{"compound": "tetragonal NaAlSiS4", "space_group": "I-4", "method": "rSCAN", "volume [Å³/atom]": 23}
{"compound": "monoclinic Zr2NbWN4", "space_group": "C2/m", "method": "SevenNet-l3i5 (machine-learned potential)", "volume [Å³/atom]": 12}
{"compound": "trigonal PbGeSeO6", "space_group": "P312", "system": "-1.5% strain applied along the [0001] axis", "method": "PBEsol", "volume [Å³/atom]": 13}
{"compound": "orthorhombic HfTa3CN2", "space_group": "Imm2", "method": "PBEsol", "volume [Å³/atom]": 12}
{"compound": "rhombohedral Ti3Ni4", "space_group": "R-3", "system": "at 12 GPa", "method": "MACE-MPA-0 (machine-learned potential)", "volume [Å³/atom]": 12, "experiment": "Ti3Ni4 (R-3) at ambient pressure: volume 13.23 Å³/atom (diffraction)"}
{"compound": "HfMnAu6", "space_group": "C2/m", "method": "PET-OMat-S (machine-learned potential)", "volume [Å³/atom]": 18}
{"compound": "YAuPd4", "space_group": "F-43m", "method": "HSE06", "volume [Å³/atom]": 17}
{"compound": "thortveitite-type Lu2Si2O7", "system": "at 1.5 GPa", "method": "r2SCAN", "volume [Å³/atom]": 12, "experiment": "Lu2Si2O7 (C2/m) at ambient pressure: volume 12.51 Å³/atom (293 K, diffraction)"}
{"compound": "tetragonal YMnRh2", "space_group": "P4/mmm", "method": "PET-OMat-S (machine-learned potential)", "volume [Å³/atom]": 17}
{"compound": "orthorhombic PbSnTeSe", "space_group": "Pmm2", "system": "-1% strain applied along the [100] axis", "method": "PBEsol", "volume [Å³/atom]": 30}
{"compound": "CdHgZn4O6", "space_group": "P3m1", "method": "PET-OMAD-S+D3(BJ) (machine-learned potential)", "volume [Å³/atom]": 13}
{"compound": "orthorhombic ordered AuAl0.5Ga0.5S2", "space_group": "I222", "method": "rev-vdW-DF2", "volume [Å³/atom]": 22}
{"compound": "orthorhombic NbNiPt", "space_group": "Pma2", "method": "PBEsol", "volume [Å³/atom]": 14}
{"compound": "C15 TiCr2", "system": "-1.2% strain applied along the [111] axis", "method": "r2SCAN", "volume [Å³/atom]": 13, "experiment": "unstrained TiCr2 (P63/mmc): volume 14.05 Å³/atom (diffraction)"}
{"compound": "orthorhombic C5H7I2N5", "space_group": "Pnma", "method": "r²SCAN+D3(BJ)", "volume [Å³/atom]": 13}
{"compound": "tetragonal SrAgAl3Ga3", "space_group": "P4mm", "system": "(100) biaxial strain, ε = -1.5%", "method": "HSE06", "volume [Å³/atom]": 20}